Computed values

InSbOS2 in Pnma
functional: HSE06
computed electronic band gap: 1.68 eV

Ba2O12Sr2TlV3 in R-3m, no. 166
functional: HSE06
computed electronic band gap: 4.71 eV

rubidium bismuth oxide (RbBiO3) in Cmcm, no. 63
functional: HSE06
computed electronic band gap: 1.99 eV

hafnium tin oxide (HfSnO3) in R3m, no. 160
functional: HSE06
computed electronic band gap: 3.74 eV

lithium zinc tin nitride (Li2Zn3SnN4) in I-42m, no. 121
functional: HSE06
computed electronic band gap: 1.48 eV

In4STe2 in R-3m, no. 166
functional: HSE06
computed electronic band gap: 0.00 eV

pyrochlore Lu2O7Ti2
functional: HSE06
computed electronic band gap: 4.43 eV

strontium tantalum oxide (Sr4Ta3O10) in I4/mmm, no. 139
functional: r2SCAN
computed electronic band gap: 0.00 eV

O3PRb in P2_1/c, no. 14
functional: HSE06
computed electronic band gap: 7.30 eV

mullite-type Al4Bi2O9
functional: HSE06
computed electronic band gap: 4.04 eV

intermetallic Ni3Pt in P6_3/mmc, no. 194
functional: OFR2
computed electronic band gap: 0.00 eV

Al2Ca3GaGe3KO14 in P1, no. 1
functional: HSE06
computed electronic band gap: 5.21 eV

AsGeScTe4 in Pnma, no. 62
functional: HSE06
computed electronic band gap: 0.57 eV

CuIr4Li5Sc4Sn5W in I-4, no. 82
functional: r²SCANh
computed electronic band gap: 1.25 eV

hafnium oxide (HfO2) in P2_1/c, no. 14
functional: r²SCANh
computed electronic band gap: 5.47 eV
observed: HfO2 (phase not stated): band gap = 5.5 eV (bulk)

HfP2O7 in P21/c
functional: HSE06
computed electronic band gap: 7.31 eV

Ba6BrNSn2 in P2_1/c, no. 14
functional: HSE06
computed electronic band gap: 0.97 eV

Ca2InGa2GeSi2O12F in P21/m
functional: G0W0 with spin-orbit coupling
computed electronic band gap: 6.28 eV

yttrium scandium nitride (YSc2N) in P6_3/mmc, no. 194
functional: r2SCAN
computed electronic band gap: 0.00 eV

strontium iron oxide (Sr4Fe4O11) in Cmmm, no. 65
functional: r²SCAN+U
computed electronic band gap: 0.82 eV

Zn4Ge3Se10 in I-42d
functional: r²SCAN+rVV10
computed electronic band gap: 1.16 eV

Mg3Se2Te in P6_3/mmc, no. 194
functional: r²SCAN+rVV10
computed electronic band gap: 1.41 eV

platinum tin selenide (PtSnSe) in P2_13, no. 198
functional: HSE06 with spin-orbit coupling
computed electronic band gap: 0.79 eV

Cu2Ag2Sn in R-3m
functional: r²SCAN+rVV10
computed electronic band gap: 0.00 eV

zirconium tin oxide (ZrSn3O8) in P2/c, no. 13
functional: HSE06
computed electronic band gap: 3.92 eV

CaSiN2 in I-42d
functional: DD-r²SCANH
computed electronic band gap: 6.21 eV
observed: CaSiN2 (Pbca): optical gap = 4.5 eV (at an unstated temperature, by diffuse reflectance)

B6NaSi in Cmce, no. 64
functional: HSE06
computed electronic band gap: 2.90 eV

yttrium copper oxide (YCu3O6) in C2/c, no. 15
functional: r²SCAN+U
computed electronic band gap: 1.13 eV

silver chromium oxide (Ag3Cr7O12) in P6_3/mcm, no. 193
functional: r²SCAN+U
computed electronic band gap: 2.25 eV

BaLaO6ScTi in R3, no. 146
functional: r2SCAN
computed electronic band gap: 3.41 eV

beryllium gallium oxide (BeGa2O4) in P2_1/m, no. 11
functional: r2SCAN
computed electronic band gap: 3.48 eV

cesium protactinium oxide (CsPaO3) in Pm-3m, no. 221
functional: HSE06
computed electronic band gap: 4.80 eV